Computed values

Q: What does PBEsol give for tetragonal Fe5Pt3Ni2 intermetallic (P4/mmm)?
A: The formation energy is -0.1 eV atom⁻¹.

Task: estimate the LDA result for α′-Ag3In (at 10 GPa).
Answer: average electron speed at the Fermi level 12.85 10⁵ m/s

Q: What does PET-OMat-S (machine-learned potential) give for hexagonal Fe7Ni intermetallic (P-6m2) (uniaxial strain ε = -2% along [0001])?
A: The strain energy is 4.787 meV/atom and the uniaxial stress σ (positive in tension) is -7.530 GPa.

Q: What does PBEsol give for monoclinic hafnium tungsten titanium oxide Hf2WTiO8 (Pm)?
A: The lattice constant a is 4.771 Å, the b-axis lattice constant is 3.071 Å, the lattice parameter c is 9.517 Å, the density is 8.534 g/cc, the mean nearest-neighbour distance is 1.994 Å and the interaxial angle β in the conventional cell is 90.51 degrees.

Task: estimate the SevenNet-l3i5+D3(BJ) (machine-learned potential) result for cubic Ga4PN3 (P-43m) (at 10 GPa).
Answer: lowest zone-centre optic mode frequency (negative when imaginary) 134.6 cm⁻¹

Task: estimate the PET-OMat-S (machine-learned potential) result for NiAg2In (P3m1).
Answer: lowest zone-centre optic mode frequency (negative when imaginary) 66.12 cm⁻¹

Q: What does GLLB-SC give for monoclinic ZrGeSiO6 (P2) (at 10 GPa) (remark: doubtful)?
A: The hole conductivity effective mass (directional harmonic mean) is 3.676 mₑ.

Q: What does LDA give for Cs3Bi (Fm-3m) (at 2 GPa)?
A: The ν (Hill average) is 0.337.

Q: What does PBEsol give for LiPdGa2 (P4/mmm) (P4/mmm order with 67% unlike pairs)?
A: The electronic density of states near the Fermi level (within about 0.4 eV) is 0.330 states/eV per atom and the relative energy E_rel (reference: Fm-3m ordering) is 89.18 meV/atom.

Task: estimate the AM05 result for cubic NbRu2 intermetallic (Fd-3m).
Answer: electronic density of states near the Fermi level (within about 0.2 eV) 1.233 states/eV per atom

Q: What does PBEsol give for trigonal indium scandium aluminum nitride In3ScAl2N6 (P31m)?
A: The volume is 13 Å³/atom.

Task: estimate the rev-vdW-DF2 result for hexagonal tungsten sulfide WS2 (P6_3/mmc) (shear strain of +4.5% between the [11-20] and [0001] directions).
Answer: calculated lowest direct bandgap 1.835 eV
Measurements on WS2 (P63/mmc) find a smallest direct gap of 1.97 eV (roughly, as the A exciton's energy, at an unstated temperature, by spectroscopic ellipsometry, on exfoliated multilayer flakes).